Computed values

Mg₂CoH₄ (Cmcm) | r2SCAN | hole mass (along c) 1.3 m_e | hole mass (along a) 2.3 m_e | hole mass (along b) 3.0 m_e
Sr₂PtN₂ (I4/mmm) | r2SCAN | field gradient Vzz (Sr) 4.23 ×10²¹ V/m² | field gradient's asymmetry (Sr) 0.08 | quadrupole coupling size (Sr) 31.2 MHz | highest NQR line (Sr) 5.20 MHz | field gradient Vzz (N) -2.64 ×10²¹ V/m² | field gradient's asymmetry (N) 0.06
Zr₆InBi₂ (P6̄2m) | r2SCAN | elastic constant (C11) 174 GPa | elastic constant (C12) 85.0 GPa | elastic constant (C13) 78.1 GPa | elastic constant (C33) 128 GPa | elastic constant (C44) 53.3 GPa
Y₆SbSe₅ (C2/m) | r2SCAN+rVV10 | shear modulus 39.4 GPa | Young's modulus 102 GPa | Poisson ratio 0.29 | density 5.90 g/cm³ | hydrostatic bulk modulus 81.8 GPa | universal anisotropy index 3.0
BaCaPd₄In₂ (P6̄m2) | r2SCAN | states at the Fermi level per eV per atom of its element (Ba 5d) 0.46 | states at the Fermi level per eV per atom of its element (Ca 3d) 0.26 | states at the Fermi level per eV per atom of its element (Pd 4d) 0.17 | states at the Fermi level per eV per atom of its element (In 5s) 0.063 | states at the Fermi level per eV per atom of its element (In 5p) 0.60
NH₄NiGa₂(PO₄)₃·2H₂O (C2/c) | r2SCAN+U | site moments (Ni) 1.73 μB
Sr2MgZn3Ga4 (P-4m2) | r2SCAN | shear modulus 34.7 GPa | Young's modulus 86.0 GPa | Poisson ratio 0.24 | density 5.33 g/cm³ | hydrostatic bulk modulus 54.4 GPa | universal anisotropy index 0.19
La₂CoNi₃P₄ (P4̄m2) | r2SCAN | shear modulus 82.1 GPa | Young's modulus 205 GPa | Poisson ratio 0.25 | density 6.85 g/cm³ | hydrostatic bulk modulus 135 GPa | universal anisotropy index 0.25
Cu₂Au₃Ge (P4/mmm) | r2SCAN | mean Bader charge (Cu) 0.38 e | mean Bader charge (Au) -0.34 e | mean Bader charge (Ge) 0.25 e
Na3Ca3AlAs4 (P63mc) | r2SCAN+rVV10 | volume 25 Å³/atom; vs measured: volume 25.07 Å³/atom (diffraction)
KNa2BO3 (Pmmn) | r2SCAN | mean electron mass 0.52 m_e
LiBa₂AsO (P2₁/m) | r2SCAN+rVV10 | electron mass (along b) 0.28 m_e | electron mass (at 3° from c) 0.55 m_e | electron mass (at 3° from the normal to the bc plane) 3.1 m_e
Zr2RhIr3Si4 (P-4m2) | r2SCAN | electrons per atom (filled shells, Si 3p) 2.8 | band centre from the Fermi level (filled shells, Si 3p) -4.52 eV
In3Se4 (R-3m) | r2SCAN+rVV10 | states at the Fermi level per eV per atom of its element (In 5s) 0.13 | states at the Fermi level per eV per atom of its element (In 5p) 0.058 | states at the Fermi level per eV per atom of its element (Se 4p) 0.092
C₆H₁₂CuN₂O₄ (P2₁/c) | r2SCAN+rVV10 | net moment 0.0 μB/atom
Sc₂Al₃Ge (R3̄m) | r2SCAN | electrons per atom (filled shells, Sc 3d) 1.9 | band centre from the Fermi level (filled shells, Sc 3d) -1.76 eV | electrons per atom (filled shells, Al 3p) 2.3 | band centre from the Fermi level (filled shells, Al 3p) -3.98 eV | electrons per atom (filled shells, Ge 4s) 1.3 | band centre from the Fermi level (filled shells, Ge 4s) -9.17 eV
KCuPu2Cl8 (P-1) | r2SCAN+rVV10 | hole mass (at 22° from a) 13 m_e | hole mass (at 10° from [110]) 28 m_e
LaSc₃Ag₂ (P4/mmm) | r2SCAN | permittivity at 633 nm (ε1) -5.3 | permittivity at 633 nm (ε2) 16
MgMn2Au9 (P4/mmm) | r2SCAN | net moment 0.0 μB/atom
La₂YPd₄Ge₃ (P4̄m2) | r2SCAN | bulk modulus 99 GPa
geigerite (Mn₅(HAsO₄)₂(AsO₄)₂·10H₂O) | HSE06 | calculated least direct gap 4.12 eV
CrCoPt₂ (I4/mmm) | r2SCAN | mean Bader basin volume (Cr) 9.5 Å³ | mean Bader basin volume (Co) 10.6 Å³ | mean Bader basin volume (Pt) 17.6 Å³
Cs₃Ce₃PuSe₈ (R3̄m) | r2SCAN+rVV10 | volume 36 Å³/atom
SrAu₂Al₃ (C2/m) | r2SCAN | calculated band gap with spin-orbit coupling 0.00 eV